- CdZn7O8 [P3m1], -1% biaxial strain in the (11-20) plane: MACE-MPA-0 (machine-learned potential) mean atomic volume 13 Å3/atom
- HfTi$_{4}$N$_{5}$ [Immm]: DFT-r2SCAN mean atomic volume 10 Å3/atom
- MgCu$_{5}$Sn [P4/mmm]: rVV10 mean atomic volume 16 Å3/atom
- germanium-III: DFT-PBEsol mean atomic volume 21 Å3/atom; vs measured: volume = 20.45 Å³/atom (diffraction)
- AgAu$_{3}$O$_{4}$ [P$\bar{1}$], P$\bar{1}$ atomic arrangement with 43% mixed pairs: SevenNet-0 (machine-learned potential) mean atomic volume 16 Å3/atom
- TiPtS4 [P-3m1]: rev-vdW-DF2 mean atomic volume 19 Å3/atom
- Mn6CN2 [P-31m]: DFT-PBEsol mean atomic volume 9 Å3/atom
- CuFe$_{2}$Se$_{4}$ [C2/m]: HISS (remark: doubtful: it relaxed to a cell whose proportions differ from the given one's by over 8%) mean atomic volume 19 Å3/atom